formula, space group, method, mean atomic volume [A^3/atom], lab value
Mn2ThSi2, "I4/mmm, tetragonal", r²SCAN, 17.6, volume = 16.97 Å³/atom (diffraction)
mullite-type Mn2YO5, -, r2SCAN+U, 11.0, -
Y5Sb4S, "I4/m, tetragonal", r2SCAN+rVV10, 27.9, -
SbTeS3, P21/m, r2SCAN+rVV10, 26.8, -
TiBa2OF6, "Cc, monoclinic", r2SCAN+U+rVV10, 16.6, volume = 15.49 Å³/atom (diffraction)
ordered Mg0.75Cd0.25S, "Pmn21, orthorhombic", r²SCAN, 23.2, -
PdCo3O6, "P2/m, monoclinic", r²SCAN, 9.7, -
MnHfGe, "P-62m, hexagonal", r²SCAN, 16.6, -
Sr4Nb3O10, Pbca, r²SCAN, 13.7, -
CdAg2GeSe4, "Pc, monoclinic", r2SCAN+rVV10, 26.0, -
Mo3ZrN4, "Pm-3m, cubic", GGA-PBEsol, 10.3, -
La3Al5O12, Ia-3d, r²SCAN, 11.9, -